DFT results

GeSb2Te4 in R-3m, neutral Te vacancy (next to 3 Ge and 3 Te), 28-atom cell by r²SCAN => density of states within about 0.4 eV of the Fermi level 0.455 states/eV per atom
Pt2Si in I4/mmm, (100) slab, 9.8 Å film by GGA-PBEsol (remark: doubtful) => density of states within about 0.2 eV of the Fermi level 0.424 states/eV per atom
ordered SnS1.5Se0.5 in C2/m by r2SCAN+D3(BJ) => lattice constant a 24.89 Å, lattice constant b 3.703 Å, lattice constant c 6.404 Å, density 4.797 g/cm³, mean distance to the nearest neighbour 2.592 Å, β of the conventional cell 104.6 °
LaRbS2 in R-3m, As substituting for S, 1 in 14 by GGA-PBEsol => net spin moment of the cell 1 μB, largest spin moment on one atom 0.442 μB
ZnPbS2 in R-3m, In substituting for Pb, under -4.5% of biaxial strain in the (0001) plane (on the ordered crystal's own axes), 1 in 8 by LDA => substitution energy 0.1 eV
α-AlLiO2 in R-3m, (11-20) slab, 7.0 Å film by PBE0@PBE => electron affinity 1.7 eV
Si2CGe in P3m1 by GGA-PBEsol => lattice constant a 3.417 Å, lattice constant c 5.926 Å, density 3.902 g/cm³, mean distance to the nearest neighbour 2.032 Å, shortest distance between two atoms 1.908 Å
ordered SnWS2Te1.5Se0.5 in P3m1 by r²SCAN => density of states within about 0.4 eV of the Fermi level 0.320 states/eV per atom
Ga4AlN5 in I-4, (100) surface, 7.1 Å film by GGA-PBE => electron affinity 5.5 eV
ordered Cs0.5Rb0.5GaS2 in C2, neutral vacant Rb site, 32-atom cell, from the pure elements by revPBE+D3(BJ) (remark: doubtful: it includes the strain energy of another functional's geometry) => defect formation energy 4.0 eV
AlNi in Pmmn, (001) slab, 20.4 Å film by GGA-PBE => density of states within about 0.2 eV of the Fermi level 0.584 states/eV per atom
MnBaO3 in P63mc by GGA-PBEsol => lattice constant a 5.641 Å, lattice constant c 4.862 Å; vs experimental value: a = 5.7, c = 4.816 Å (powder X-ray diffraction)
Co2YGe2 in I4/mmm, Fe substituting for Co, 1 in 10 by GGA-PBEsol => lattice constant a 3.911 Å, lattice constant c 9.988 Å, mean distance from the doped site to its 4 nearest neighbours 2.295 Å, change in volume per atom 0.144 %
ordered ZnSe0.375S0.125Te0.5 in I-4m2 by GGA-PBEsol => hole mass (harmonic mean over directions) 0.193 m_e, energy of mixing from Zn2SeTe and Zn2STe in the P-4m2 structure 1.690 meV/atom
Mg2TiGeO6 in R3, neutral Mg vacancy (site 2 of 2), 40-atom cell, from the pure elements by LDA (remark: doubtful: it includes the strain energy of another functional's geometry) => defect formation energy 9.1 eV
VNiF in R3m by GGA-PBE => volume 12 Å³/atom